1. TaCo6Al5 (Cmmm): r2SCAN meta-GGA log-log slope of magnetic moment versus volume 2.25, bulk modulus B 183 GPa
2. NaMnAlF6 (P-31c): r2SCAN+U ⟨μ_spin(Mn)⟩ including induced moments 5 μB
3. cadmium metatitanate (CdTiO3) (Pmc21): r2SCAN + SOC r2SCAN-calculated gap including spin-orbit effects 2.82 eV [lab value: CdTiO3 (Pnma): band gap 2.8 eV (powder, diffuse reflectance)]
4. K4CdV5O15Cl (P4): r2SCAN meta-GGA electric field gradient Vzz at K -1.96 ×10²¹ V/m², K quadrupolar asymmetry parameter ηQ 0.24, K quadrupolar coupling magnitude 2.85 MHz, position of the highest-frequency peak in the potassium NQR spectrum 1.44 MHz, electric field gradient Vzz at Cd 7.05 ×10²¹ V/m², Cd quadrupolar asymmetry parameter ηQ 0.00
5. Li2Cu5Si4O14 (P-1): r2SCAN meta-GGA second-order elastic constant C24 25.4 GPa, second-order elastic constant C25 5.5 GPa, second-order elastic constant C26 37.4 GPa, second-order elastic constant C34 47.1 GPa, second-order elastic constant C35 -19.6 GPa, second-order elastic constant C36 24.1 GPa
6. K2Sc2USe6 (C2/m): r2SCAN+rVV10 shifted to the HSE06 gap long-wavelength limit of the optical refractive index n∞ 2.28, ε_inf 5.19, real part of the complex refractive index at 589 nm 2.42, long-wavelength birefringence 0.227, double refraction for 589 nm light 0.320, photon energy at which the direct absorption coefficient reaches 1 μm⁻¹ 2.44 eV
7. Ti6VO12 (P-1): r2SCAN+U second-order elastic constant C45 21.4 GPa, second-order elastic constant C46 4.9 GPa, second-order elastic constant C56 4.4 GPa
8. La2Y2Au3 (I213): r2SCAN meta-GGA unscreened Drude plasma frequency ħω_p 1.56 eV, lowest volume plasmon energy Ep 11.86 eV, plasmonic quality factor −ε1/ε2 at 633 nm 0.76, solar absorptance αs (opaque) 36 %, visible light transmission (VLT) through a 10 nm film 34 %, average interband ε₂ between 800 and 2500 nm 47
9. Sr2MnTaO6 (C2/m): r2SCAN+U absolute local spin moment on Mn including SOC 3.31 μB
10. barium zinc oxide (BaZnO2) (Pnma): r2SCAN shifted to the HSE06 gap refractive index at 589 nm for light polarized along a 1.97, refractive index at 589 nm for light polarized along b 2.00, refractive index nc at 589 nm 1.96
11. Co3Mn5O16 (Cm): r2SCAN+U μ0M 0.099 T
12. Ca2YTe3 (Immm): r2SCAN+rVV10 minimum Y–Te interatomic distance 3.10 Å, minimum Ca–Te interatomic distance 3.12 Å
13. CsSmMnSe3 (Cmcm): r2SCAN+rVV10 splitting between the top valence band and the next same-spin band 0.00 eV
14. NiCuGa4 (I4/mcm): r2SCAN meta-GGA Cu quadrupolar coupling magnitude 24.4 MHz, position of the highest-frequency peak in the copper NQR spectrum 12.2 MHz, electric field gradient Vzz at Ga -4.73 ×10²¹ V/m², Ga quadrupolar asymmetry parameter ηQ 0.97, Ga quadrupolar coupling magnitude 19.6 MHz, position of the highest-frequency peak in the gallium NQR spectrum 11.2 MHz
15. Hf2TiNi4Si4 (Immm): r2SCAN meta-GGA average Bader charge of Hf 1.68 e, average Bader charge of Ti 1.36 e, average Bader charge of Ni -0.66 e, average Bader charge of Si -0.52 e
16. Ti3NbSe8 (R-3m): r2SCAN+rVV10 average Bader charge of Ti 1.68 e, average Bader charge of Nb 1.71 e, average Bader charge of Se -0.84 e